Computed values

ordered Sn0.5Ge0.5Se0.5Te0.5 (space group R3m), +3% uniaxial strain along [0001]
functional: LDA
remark: doubtful: the gap is so narrow that the bands may be crossed or inverted
computed lowest direct band-gap energy E_dir: 0.382 eV

Li2TeCl6 (space group P-31m), +4.5% uniaxial strain along [1-100]
functional: LDA
computed lowest direct band-gap energy E_dir: 2.654 eV

Mg3S2Te (space group P-3m1), -2% uniaxial strain along [11-20]
functional: HSE
computed lowest direct band-gap energy E_dir: 1.599 eV
E_strain: 2.934 meV atom⁻¹
uniaxial stress (+ tensile, − compressive): -2.361 GPa

InSb (space group Cmcm), at 4 GPa
functional: PET-OMAD-S (machine-learned potential)
mean atomic volume: 25.1 Å³/atom
expt.: InSb (F-43m) at ambient pressure: volume 34.12 Å³/atom (diffraction)

C10H8BrN3O2 (space group P2_1/m), -2% biaxial strain in the (001) plane
functional: evGW@r2SCAN
computed lowest direct band-gap energy E_dir: 5.561 eV

LaAg2O4 (space group I4_1/a)
functional: GGA-PBEsol
mean atomic volume: 13.5 Å³/atom

TaSbRh6 (space group P4/mmm), -3.6% uniaxial strain along [110], other dimensions held
functional: rMS-RPBEl
DOS within ~0.2 eV of EF: 0.528 states/eV per atom

MoAg (space group Pmma)
functional: SevenNet-0 (machine-learned potential)
mean atomic volume: 16.3 Å³/atom